formula, symmetry, case, functional, remark, result, measured
SnSiGe2C4, I212121, -, HSE, -, calculated bandgap energy 2.22 eV, -
Ni-Ag-In compound Ni2AgIn, P-3m1, -, HSEsol, -, D(E) averaged from about 0.4 eV below to about 0.4 eV above E_F 0.455 states/eV per atom, -
Y-Rh-Ni-In compound Y3Rh2NiIn3, P-62m, -, HSE, -, D(E) averaged from about 0.2 eV below to about 0.2 eV above E_F 0.469 states/eV per atom, -
Yb3InC (ytterbium indium carbide), Pm-3m, "point defect Sn_In, 1/8 substitution", r²SCAN, -, ΔE_sub -0.98 eV, -
Ba-In-Bi compound BaIn3Bi, -, "(100)-oriented film, roughly 7 angstroms thick", PBEsol+D3(BJ), -, workfunction 3.60 eV, -
Ga2CuAsSe2 (010) surface, Cmc21, slab thickness = 3.4 Å, MACE-MPA-0 (machine-learned potential), -, surface formation energy 0.28 J/m², -
Cd7S5Se2, I-4m2, -, HSE, -, calculated largest spacing between adjacent energy levels near the Fermi level 1.818 eV; calculated gap between the highest occupied and lowest unoccupied levels 1.818 eV, -
Fe2Co5Ni5, C2/m, "neutral Fe-on-Ni antisite (next to 5 Co, 3 Fe and 4 Ni), 36-atom cell", GGA-PBEsol, -, D(E) averaged from about 0.4 eV below to about 0.4 eV above E_F 1.056 states/eV per atom; spin polarization around the Fermi energy -54.03 %; cell spin magnetic moment 51.47 μ_B; maximum local spin moment 2.673 μ_B, -
MnCoGa, I4mm, -, HSE, -, D(E) averaged from about 0.2 eV below to about 0.2 eV above E_F 0.194 states/eV per atom; spin polarization around the Fermi energy 22.04 %; maximum local spin moment 3.768 μ_B, -
SnGeSe3, P21/c, "isolated sheet, 1 monolayer", rVV10, -, formation energy per atom -0.20 eV per atom, -
Sc3GaAl4N8 (scandium gallium aluminum nitride), Cm, "point defect Sr_Sc (site 1 of 3), 1/6 substitution", r²SCAN+D3(BJ)-ATM, -, calculated gap between the highest occupied and lowest unoccupied levels 1.030 eV, -
Fe-Al compound FeAl3, P42/mnm, "(001) surface plane, slab thickness = 6.3 Å", PET-OMat-S (machine-learned potential), -, surface formation energy 2.03 J/m², -
Ir-Co-Pt compound Ir2CoPt, P4mm, "(110) surface plane, slab thickness = 5.7 Å", r²SCAN, -, D(E) averaged from about 0.2 eV below to about 0.2 eV above E_F 1.170 states/eV per atom; spin polarization around the Fermi energy -3.15 %; maximum local spin moment 2.109 μ_B, -
Sc-Ti compound ScTi3, Pmmn, "(001) surface plane, slab thickness = 5.2 Å", r²SCAN, -, mean nearest-neighbour distance 2.725 angstrom; film thickness (nucleus to nucleus) 3.937 angstrom; shortest interatomic distance 2.621 angstrom, -
Hf4Ta2NbC7 (hafnium tantalum niobium carbide), C2/m, -, PET-MAD-S 1.6 (machine-learned potential), -, volume per atom 11.8 A^3/atom, -
Mo-Zn-Al compound Mo2Zn9Al3, P-3m1, "point defect V_Mo^{0}, pure-element reservoirs, 42-atom supercell", r²SCAN, -, ΔE_f 2.96 eV, -
SiO2 (001) surface, P21/c, slab thickness = 12.3 Å, GGA-PBEsol, -, conduction band minimum below the vacuum level 2.71 eV, SiO2 (amorphous): electron affinity 0.9 eV (298 K)
Cu2BaGeSe4, P3121, "point defect Hg_Cu, 1/6 substitution", GGA-PBEsol, -, ΔE_sub 0.71 eV, -
EuFe2P2 (europium iron phosphide), I4/mmm, "(101) surface plane, slab thickness = 3.5 Å", CHGNet 0.3.0 (machine-learned potential), -, surface formation energy 0.95 J/m², -
Au2Sb, P63/mmc, "(11-20) surface, 10.4 Å film", r²SCAN, -, workfunction 4.75 eV, -
ZrS2, P21/m, "(100) surface, 19.2 Å film", r²SCAN+rVV10, -, ionization potential 6.29 eV, "ZrS2 (P-3m1): ionisation energy 6.9 eV (single crystal, (001) face, photoemission threshold)"
CuAgBiF8, Cm, -, HSE06+D3(BJ), doubtful, calculated bandgap energy 1.27 eV, -
VMoS3Se, Pmm2, -, PBEsol+DMFT, -, largest persistent d-electron local moment in the paramagnet 0.295 μ_B; largest unscreened (instantaneous) d-shell local moment 1.806 μ_B, -
TaNbS4, C2/m, -, rev-vdW-DF2, -, volume per atom 19.0 A^3/atom, -